- orthorhombic CrWB2 (Amm2, no. 38): PBE E_form -0.43 eV/atom
- rhombohedral HgZnSeTe (R3m, no. 160), Au dopant on a Hg site (Au_Hg), 14.3% Au doping: LDA mean density of states in a window of roughly ±0.4 eV centred on E_F 0.138 states/eV per atom
- monoclinic RuCoSi2 (P21, no. 4): PBE volume 12.2 Å3/atom
- face-centered cubic Li: PBEsol volume 20.0 Å3/atom [lab value: volume 21.35 Å³/atom (diffraction)]
- trigonal Al6CoNi2 (P-31m, no. 162): PET-OMat-S (machine-learned potential) isotropic aggregate V_S 3.098 km/s, Debye characteristic temperature from elastic data 431.8 K
- rhombohedral BiSbSeTe2 (R3m, no. 160): optB88-vdW (remark: doubtful: it includes the strain energy of another functional's geometry) E_form -0.21 eV/atom
- tetragonal Na4MgTe2BrCl (I4mm, no. 107): PET-MAD-S 1.6 (machine-learned potential) volume 26.3 Å3/atom
- tetragonal Cd3Hg2SeTe4 (I-4m2, no. 119): Stillinger-Weber (force field) Hill-averaged shear modulus G_H 19.01 GPa, VRH Young's modulus 49.93 GPa, stiffness matrix element C11 71.76 GPa, stiffness matrix element C12 26.65 GPa, stiffness matrix element C13 34.75 GPa, stiffness matrix element C33 64.44 GPa
- monoclinic PdNiGeSi (Pm, no. 6), Al dopant on a Ge site (Al_Ge) (next to 2 Ge, 2 Ni and 4 Pd), substituted fraction x = 1/8: PBE mean density of states in a window of roughly ±0.4 eV centred on E_F 0.284 states/eV per atom
- LiOH (P4/nmm), neutral H interstitial, 48-atom cell: r2SCAN+D4 (remark: doubtful: the cell isn't fully relaxed) computed max. energy gap near E_F 4.454 eV, computed electronic gap between occupied and empty levels 0.000 eV
- orthorhombic V2O2ClBr (Pmm2, no. 25), two-dimensional (2D) nanosheet, 1-layer slab: PBE+D3(BJ) cleaving energy 0.28 J m-2
- orthorhombic ZrPtSi2 (Pmn21, no. 31): PBE E_form -0.72 eV/atom
- trigonal Li4Fe4S4TeSe3 (P3m1, no. 156): LDA mean density of states in a window of roughly ±0.4 eV centred on E_F 0.629 states/eV per atom, ΔE_mix vs. P3m1 LiFeSSe and P3m1 LiFeSTe -4.539 meV per atom
- cubic Li2O (Fm-3m, no. 225), (111) face, film 8.0 angstroms in thickness: PBE ionization potential 3.93 eV
- trigonal MgZn5S3Se3 (P3m1, no. 156), neutral Se monovacancy (V_Se) (site 3 of 3), 36-site supercell, all Δμ = 0 relative to the elemental phases: PBEsol+D3(BJ) (remark: doubtful: it includes the strain energy of another functional's geometry) defect formation energy 3.81 eV
- 2H-AlP, (11-20) face, film 7.7 angstroms in thickness: PBE+D3 ionization potential 5.76 eV
- Sn2ZrPtS4Se4, neutral Sn monovacancy (V_Sn) in a sheet, 36 atoms per supercell: r2SCAN+rVV10 ionization potential 6.03 eV
- monoclinic Pt8Ge3Si5 (Cm, no. 8): r2SCAN mean density of states in a window of roughly ±0.4 eV centred on E_F 0.239 states/eV per atom
- chalcopyrite CuInSe2 (I-42d, no. 122), (110) face, film 8.2 angstroms in thickness: PBE (remark: doubtful: it includes the strain energy of another functional's geometry) surface energy σ 0.40 J m-2
- TaWO4 (Cmmm), (010) surface, 10.6 Å film: PBE work function 4.60 eV
- NaZnSb, film, in (100) orientation,, approx. thickness 11 Å, In instead of the outermost Na: PBEsol average nearest-neighbour interatomic distance 2.821 Å, thickness between the outermost atoms 9.421 Å, nearest-neighbour separation between a substitutional atom and the host film 3.054 Å
- tetragonal LaIrSi3 (I4mm, no. 107), (100) face, film 8.6 angstroms in thickness: PBE mean density of states in a window of roughly ±0.2 eV centred on E_F 0.477 states/eV per atom
- orthorhombic YCrO3, (100) face, film 11.1 angstroms in thickness: PBEsol (remark: not the ground state) maximum spin magnetic moment on a single atom 2.213 Bohr magnetons
- Mg2SnSiN4 (I-4): PBEsol computed smallest valence-to-conduction band gap at the same k-point 2.415 eV
- SnMoS4, Ta substituting for Mo in a sheet, 25% Ta: PBE work function 5.93 eV
- tetragonal ZrSnTe (P4/nmm, no. 129), (100) face, film 8.2 angstroms in thickness: MACE-MPA-0 (machine-learned potential) surface energy σ 0.75 J m-2
- InGa2AlO6 (R3): PBEsol hole conductivity effective mass (directional harmonic mean) 1.591 m0
- orthorhombic Hf3WO8 (Cmmm, no. 65), (100) face, film 10.2 angstroms in thickness: LDA (remark: doubtful: it includes the strain energy of another functional's geometry) surface energy σ 1.52 J m-2
- monoclinic Bi2InSbTe6 (Pm, no. 6), two-dimensional (2D) nanosheet, 2-layer: PET-OMat-S+D3(BJ) (machine-learned potential) cleaving energy 0.44 J m-2
- MnP-type PdSi (Pnma, no. 62): AM05 mean density of states in a window of roughly ±0.2 eV centred on E_F 0.287 states/eV per atom
- Sb2Se2Te, two-dimensional (2D) nanosheet: LDA (remark: doubtful) ionization potential 5.13 eV
- trigonal GaInN2 (P3m1, no. 156): SevenNet-l3i5 (machine-learned potential) volume 13.9 Å3/atom